## orthorhombic ordered Al0.5Ga0.5As0.5P0.5 in Pmm2, no. 25, biaxial ε∥ = +1.2%, (010) plane
r²SCAN+rVV10 results
remark: doubtful
CBM effective mass: 0.35 m_e

## orthorhombic ordered Ga1.5Al0.5NSb in Pmm2, no. 25
PBE results
density of electronic states g(E) within roughly 0.2 eV on either side of the Fermi level: 0.316 states/eV per atom

## Mg4Cd3O7 in R-3m
SevenNet-l3i5 (machine-learned potential) results
formation enthalpy: -1.93 eV atom⁻¹

## orthorhombic BiHf2KO6 in Amm2, no. 38
PBE results
hole effective mass (harmonic mean over directions): 1.775 m_e

## V in Im-3m
CHGNet 0.3.0 (machine-learned potential) results
mean atomic volume: 13.5 Å³ per atom
experimental value: volume = 13.86 Å³/atom (diffraction)

## Cu2ScAlO4 in P-3m1
PBE results
remark: doubtful
hole effective mass (harmonic mean over directions): 2.209 m_e

## monoclinic ordered In0.5Al0.5Sb in Cm, no. 8, biaxial ε∥ = +1%, (100) plane
PBE results
density of electronic states g(E) within roughly 0.2 eV on either side of the Fermi level: 0.444 states/eV per atom
strain energy Es: 1.160 meV atom⁻¹
average in-plane stress (tensile positive): 0.856 GPa

## monoclinic ordered In0.5Al0.5N in Cm, no. 8, biaxial ε∥ = +1.2%, (100) plane
PBEsol results
theoretical Eg (direct): 1.099 eV
experimental value: In0.5Al0.5N (alloy, wurtzite, P63mc): optical gap = 2.56 eV (film, sputtered on sapphire, degenerate n-type 10^20-10^21 cm-3, Burstein-Moss shifted)

## orthorhombic CrCuO4Sb in Imma, no. 74
PBE+U results
largest local spin magnetic moment μ_spin: 2.950 μ_B

## Zr2Se3S, sheet
PBE results
avg. NN distance rNN: 2.646 angstrom
vertical height h between the lowest and highest atoms: 3.209 angstrom
lattice constant a: 7.523 angstrom
mean distance d_avg of the 6 nearest atoms from the Zr site: 2.669 angstrom

## orthorhombic CSi9 in Imm2, no. 44, +2.25% shear deformation between [001] and [010]
PBEsol results
density of electronic states g(E) within roughly 0.2 eV on either side of the Fermi level: 0.041 states/eV per atom
strain energy Es: 2.336 meV atom⁻¹
shear stress τ: 1.880 GPa

## rhombohedral C4Ge3Pb7 in R3m, no. 160, at a pressure of 3 GPa
AM05 results
theoretical VBM–CBM gap: 0.00 eV